First-principles data

| Formula | Symmetry | System | Functional | Result | experiment |
|---|---|---|---|---|---|
| YbTe | Fm-3m | no spin | r²SCAN+rVV10 | mean atomic volume 30.2 Å^3/atom | YbTe (Fm-3m): volume 32.31 Å³/atom (diffraction) |
| CaDySi | Pnma | - | r2SCAN meta-GGA | E_form -0.53 eV atom⁻¹ | - |